First-principles data

[hybrid DFT (HSE06)] Mn6 S1 Te5 (R32, rhombohedral) (remark: not the ground state; doubtful: it relaxed to a cell whose proportions differ from the given one's by over 8%): theoretical band gap = 0.81 eV
[MS1] LiNbO3-type ZnTiO3: theoretical band gap = 3.37 eV [measured: ZnTiO3 (R-3): band gap = 3.06 eV]
[BLYP] AlHfTaO6 (P42nm), on the lattice of AlGeTaO6: theoretical band gap = 2.95 eV
[hybrid DFT (HSE06)] Pt1 Se2 Te4 Ti2 (P-6m2, hexagonal): theoretical band gap = 0.00 eV
[DFT (r2SCAN)] Ge2 Pd5 Sr1 (Immm, orthorhombic), +3.6% biaxial strain in the (001) plane: theoretical band gap = 0.00 eV
[DFT (PBEsol)] Hg2 In1 Na1 S4 (Cm, monoclinic): theoretical band gap = 0.39 eV
[HISS] As2 Ni1 Ti6 (P-62m, hexagonal): theoretical band gap = 0.00 eV
[DFT-LDA] As1 In4 Sb3 (I-42m, tetragonal): theoretical band gap = 0.00 eV
[hybrid DFT (HSE06)] Au1 Ge4 Rb3 (Pmmn, orthorhombic): theoretical band gap = 1.39 eV
[hybrid DFT (HSE06)] Co6Sn5Al (Cmmm), on the lattice of Co6Ga5Al: theoretical band gap = 0.00 eV
[M08-SO] Cu1 F1 S1 Sr1 (P4/nmm, tetragonal): theoretical band gap = 5.36 eV [measured: band gap = 3.1 eV]
[v2-sregTM] Ni2 Ru1 Si5 Ti2 (P4mm, tetragonal): theoretical band gap = 0.00 eV
[mBJ] MgHg2S3 (Cc), +2.4% uniaxial strain along [010], other dimensions held: theoretical band gap = 1.69 eV
[hybrid DFT (HSE06)] Au2GeSe3 (Cc): theoretical band gap = 1.47 eV
[PBEsol+DMFT] Cr1 Ga2 O8 Te1 (Cmmm, orthorhombic), +2.4% biaxial strain in the (001) plane: theoretical band gap = 0.32 eV
[DFT (PBEsol)] B1 Cu1 Ti1 (P-3m1, trigonal), -3% biaxial strain in the (0001) plane: theoretical band gap = 0.00 eV